Within LDA, alpha-Sn (Fd-3m) (+0.75% biaxial strain in the (001) plane) (remark: without LO-TO splitting) is found to have a highest phonon wavenumber at q = 0 (without LO–TO splitting) of 191 cm^-1. Experimentally, Sn (alpha-Sn, diamond structure, Fd-3m) has a highest zone-centre phonon of 197 cm⁻¹ (film, Raman spectroscopy).
27R-SiC (-1% uniaxial strain along [1-100]) was studied in PBEsol, where its avg. transverse strain ε_T equals 0.155 %.